Formula & Space group & Case & Functional & Remark & Result & measured \\
\hline
Ir4NiSi2 & R-3m & +4.5% biaxial strain in the (0001) plane & r2SCAN & - & cell volume per atom 14.3 A^3/atom & - \\
triclinic SiO2 (silica) & P1 & - & PBEsol & without LO-TO splitting & top zone-centre optical mode 1181 cm⁻¹ & SiO2 (P42/mnm): highest zone-centre phonon = 966.2 cm⁻¹ (Raman) \\
monoclinic VAg2PO6 & C2/m & (010) plane strained biaxially by +1% & r2SCAN & - & cell volume per atom 12.4 A^3/atom & unstrained VAg2PO6 (C2/m): volume = 12.33 Å³/atom (diffraction) \\
hexagonal Ga3Zn2La & P6/mmm & - & HSE06 & without LO-TO splitting & top zone-centre optical mode 218 cm⁻¹ & - \\
Pt2TeS3 & P-3m1 & - & r2SCAN+D3(BJ) & - & crystal density 8.143 g/cm3; mean NN distance 2.437 Å; lattice constant a 7.274 Å; cell length c 5.465 Å; mean S–neighbor distance (3 nearest neighbors) 2.394 Å; mean Te–neighbor distance (3 nearest neighbors) 2.682 Å & - \\
C49 zirconium disilicide & - & uniaxial strain ε = +3% along [100] & PET-OMat-S (machine-learned potential) & - & cell volume per atom 17.1 A^3/atom & unstrained ZrSi2 (Cmcm): volume = 16.79 Å³/atom (diffraction) \\
HgCd5S3Se3 & P3m1 & - & Stillinger-Weber (force field) & - & frequency of the lowest Γ-point optical mode (negative values denote imaginary frequencies) 34.63 cm⁻¹ & - \\
CoPt3Al4 & R3 & at 4.5 GPa & PET-OMat-S (machine-learned potential) & - & frequency of the lowest Γ-point optical mode (negative values denote imaginary frequencies) 97.59 cm⁻¹ & - \\
hexagonal Ti3C2Ga & P63/mmc & - & PET-OMAD-S (machine-learned potential) & - & modulus of rigidity (Hill average) 114.6 GPa; VRH Young's modulus 276.6 GPa; C11 323.3 GPa; C12 91.23 GPa; C13 79.94 GPa; C33 271.7 GPa & - \\
trigonal Zr3SSe5 & P3m1 & - & r2SCAN+rVV10 & - & frequency of the lowest Γ-point optical mode (negative values denote imaginary frequencies) 21.31 cm⁻¹ & - \\
orthorhombic MgSrBa2S4 & Cmmm & - & evGW0@r2SCAN & - & computed band gap Eg 3.79 eV & - \\
tetragonal Au2YGe2 & I4/mmm & - & WC & - & cell volume per atom 19.6 A^3/atom & - \\
tetragonal GaInIr2 & P4/mmm & - & HSE06 & - & density of electronic states g(E) within roughly 0.2 eV on either side of the Fermi level 0.254 states/eV per atom; modulus of rigidity (Hill average) 85.97 GPa; VRH Young's modulus 228.4 GPa; C11 376.7 GPa; C12 114.6 GPa; C13 179.9 GPa & - \\
monoclinic AlGaP2 & P21/m & - & r2SCAN & - & formation energy per atom -0.41 eV/atom & - \\
Sr2CuO3 & Immm & +1.2% biaxial strain in the (001) plane & r2SCAN & without LO-TO splitting & top zone-centre optical mode 500 cm⁻¹ & - \\
trigonal PtNiSb2 & P-3m1 & - & LDA & - & cell volume per atom 18.4 A^3/atom & - \\
ZrCuGe & P63/mmc & - & LAK & doubtful: it includes the strain energy of another functional's geometry & formation energy per atom -0.53 eV/atom & - \\
tetragonal Li2NaRbS2 & P4mm & - & PBEsol & - & harmonic mean of the directional hole effective masses 1.069 m_0; modulus of rigidity (Hill average) 13.95 GPa; VRH Young's modulus 35.32 GPa; C11 62.83 GPa; C12 4.66 GPa & - \\
trigonal Zn2PbSrO2S2 & P3m1 & - & r2SCAN+rVV10 & doubtful & harmonic mean of the directional hole effective masses 1.437 m_0 & - \\
hexagonal LiGeN & P63mc & - & LDA & - & cell volume per atom 11.7 A^3/atom & - \\
tetragonal Ag2ScSi2 & I4/mmm & in the unit cell of EuAg2Si2 & HSE06 & - & frequency of the lowest Γ-point optical mode (negative values denote imaginary frequencies) 38.71 cm⁻¹ & - \\
orthorhombic ZrGeO4 (zirconium germanate) & Cmmm & - & LDA & - & harmonic mean of the directional hole effective masses 1.658 m_0 & - \\
tetragonal GaAu2BaGe & I-4m2 & (110) in-plane biaxial strain of -2.25%, no out-of-plane cell relaxation & SevenNet-0 (machine-learned potential) & - & frequency of the lowest Γ-point optical mode (negative values denote imaginary frequencies) 43.82 cm⁻¹ & - \\
LiO & C2/m & -1.2% uniaxial strain along [010] & PBEsol & - & strain energy 0.471 meV atom⁻¹; stress along the uniaxial loading direction (positive for tension) -1.100 GPa & - \\